Computed values

rMS-RPBEl gives tetragonal Hf3MnPd12 [P4/mmm] (+4.5% shear strain between [001] and [110]) a density of states within about 0.4 eV of the Fermi level of 0.397 states/eV per atom, a spin polarisation near the Fermi level of 7.10 % and a largest spin moment on one atom of 4.170 μB.
GGA-PBEsol predicts that hexagonal RuGe [P63/mmc] (started as NiAs type) has a density of states within about 0.2 eV of the Fermi level of 0.580 states/eV per atom and an energy relative to the P213 structure of 179.9 meV/atom.
DFT-LDA gives hexagonal Nb3Ni2 [P63/mmc] (on the lattice of Nb3Pt2) a density of states within about 0.2 eV of the Fermi level of 1.453 states/eV per atom.
LDA (VWN) gives trigonal V2CrS4Se2 [P3m1] (+2.25% biaxial strain in the (0001) plane) a density of states within about 0.2 eV of the Fermi level of 0.578 states/eV per atom, a spin polarisation near the Fermi level of -32.74 % and a largest spin moment on one atom of 0.552 μB.
GGA-PBEsol predicts that cubic Sr2UMgO6 [Fm-3m] has a hole mass (harmonic mean over directions) of 2.930 m_e, a shear modulus (Hill average) of 58.52 GPa, a Young's modulus (Hill average) of 151.0 GPa, an elastic constant C11 of 206.6 GPa and an elastic constant C12 of 76.95 GPa.
rev-vdW-DF2 gives rhombohedral arsenic(III) chloride [R-3] (at 2 GPa) a computed band gap of 3.1 eV.
vdW-DF3-opt2 predicts that SrTiH4 [R-3m] (remark: without LO-TO splitting) has a highest zone-center phonon of 1515 cm-1.
GGA-PBEsol predicts that monoclinic Eu2Pd2Ag [C2/c] has a formation energy of -0.6 eV/atom.
HSE06 hybrid DFT gives tetragonal Ta5AgIn4 [P4/mmm] (remark: doubtful: it includes the strain energy of another functional's geometry) a formation energy of 0.2 eV/atom.
MACE-MPA-0 (machine-learned potential) gives tetragonal InFeRh4Al2 [P4/mmm] (remark: not the ground state) a lowest optical phonon at the zone centre (negative if imaginary) of 111.1 cm⁻¹.
r²SCAN-L predicts that tetragonal UPd5Al2 [I4/mmm] has a magnetic moment of 0.3 μB/atom.
MVS predicts that trigonal Mg3Pd4Hg2 [P-3m1] has a density of states within about 0.2 eV of the Fermi level of 0.334 states/eV per atom.
r²SCAN+D3(BJ) gives C3H3IO2 [Cmce] (at 0.5 GPa) a volume of 13 Å³/atom. In the lab, C3H3IO2 (Cmce) at ambient pressure shows a volume of 13.97 Å³/atom (213 K, diffraction).
GGA-PBEsol predicts that tetragonal UNi2P2 [I4/mmm] (+2.25% uniaxial strain along [110]) has a mean transverse strain of -0.744 %.
OFR2 gives rhombohedral BaFeCoP2O8 [R3] (remark: doubtful: it includes the strain energy of another functional's geometry) a formation energy of -2.1 eV/atom.
HSE06 hybrid DFT predicts that orthorhombic Sr3SnTe4 [Pmm2] (+1% uniaxial strain along [001]) has a lattice constant a of 4.643 Å, a lattice constant b of 13.29 Å, a lattice constant c of 4.771 Å, a density of 5.031 g/cm³, a mean distance to the nearest neighbour of 3.241 Å and a shortest distance from Sn to its first shell of neighbours of 3.063 Å.
r²SCAN+D3(BJ) predicts that trigonal Ti2Sn2SSe7 [P3m1] has a density of 5.409 g/cm³, a mean distance to the nearest neighbour of 2.641 Å, a lattice constant a of 3.607 Å, a lattice constant c of 25.01 Å and a mean distance from the Sn site to its 6 nearest neighbours of 2.686 Å.
r2SCAN meta-GGA gives rock-salt CdS [Fm-3m] (+1.2% biaxial strain in the (111) plane) a volume of 21 Å³/atom. Experimentally, unstrained CdS (F-43m) has a volume of 24.81 Å³/atom (diffraction).
r2SCAN meta-GGA gives tetragonal CsSrBi [P4/nmm] (at 2 GPa) a volume of 45 Å³/atom.
vdW-DF-cx gives tetragonal BaCu2S2 [I4/mmm] (+0.75% uniaxial strain along [110]) an energy relative to the unstrained cell of 0.306 meV/atom and a uniaxial stress, positive in tension of 0.651 GPa.
GGA-PBEsol predicts that PbFCl-type lanthanum fluoride sulfide (-0.5% biaxial strain in the (001) plane) has a lowest optical phonon at the zone centre (negative if imaginary) of 90.20 cm⁻¹.
PET-MAD-S 1.6 (machine-learned potential) gives orthorhombic LaGaAsBi [C2221] a volume of 27 Å³/atom.
MS2 predicts that double perovskite tricalcium tungstate (+1.2% uniaxial strain along [100]) has an electron effective mass of 1.13 m_e.
MS0 predicts that NbP [Pnma] has a computed band gap of 0.0 eV. In experiments on NbP (non-centrosymmetric tetragonal, I41md), the band gap is 0 eV (metallic, no gap).
GGA-PBEsol predicts that L12 YPd3 has an elastic constant C44 of 80.38 GPa, a Poisson's ratio (Hill average) of 0.311, a longitudinal speed of sound in a polycrystal of 4.777 km/s, a transverse speed of sound in a polycrystal of 2.501 km/s and an elastic Debye temperature of 325.9 K. As measured, it has a Debye temperature of 312 K (polycrystal, calorimetric, low-temperature specific heat).
WC gives orthorhombic Li2CdSiSe2Te2 [Fmm2] (remark: doubtful: it includes the strain energy of another functional's geometry) a formation energy of -0.6 eV/atom.
r²SCAN+D3(BJ) gives beta-vanadium(V) oxide (+3% uniaxial strain along [010]) a volume of 11 Å³/atom. As measured, unstrained V2O5 (Pmmn) has a volume of 12.80 Å³/atom (292 K, diffraction).
rev-vdW-DF2 predicts that trigonal Al2CuInO5 [P3m1] has a formation energy of -2.0 eV/atom.
MS2 gives SiGe [I-4] a hole mass (harmonic mean over directions) of 0.192 m_e.
r²SCAN+SOC predicts that tetragonal YGa3 [I4/mmm] (remark: doubtful: it includes the strain energy of another functional's geometry) has a formation energy of -0.5 eV/atom.
MACE-MPA-0 (machine-learned potential) gives cubic MoMnFeZn [F-43m] a formation energy of 0.1 eV/atom.
GGA-PBEsol predicts that monoclinic Hf5Ti3Mo6 [Pm] has a formation energy of 0.0 eV/atom.